crystal	symmetry	case	method	volume [Å³ per atom]	measured
SnZrSr2O6	#127	-	rigid-ion Morse (force field)	13.8	-
Ti2MgO5	#36	-	AM05	11.5	Ti2MgO5 (Cmcm): volume = 11.37 Å³/atom (diffraction)
wurtzite MgTe	-	-	MACE-MPA-0 (machine-learned potential)	34.5	volume = 33.00 Å³/atom (diffraction)
wurtzite GaAs	P63mc	-	GFN1-xTB (tight binding)	24.1	GaAs (F-43m): volume = 22.59 Å³/atom (diffraction)
MnAgF3	#148	-	PBE+U	15.5	-
hexagonal diamond (C)	-	P = 6 GPa	LDA	5.6	C (P63/mmc) at ambient pressure: volume = 5.66 Å³/atom (diffraction)
SiO2	P6522	-	PET-MAD-S 1.6 (machine-learned potential)	18.0	SiO2 (P3221): volume = 12.57 Å³/atom (diffraction)
Pb3Zr2TiO9	Pm	-0.8% biaxial strain in the (010) plane	PBEsol	13.7	-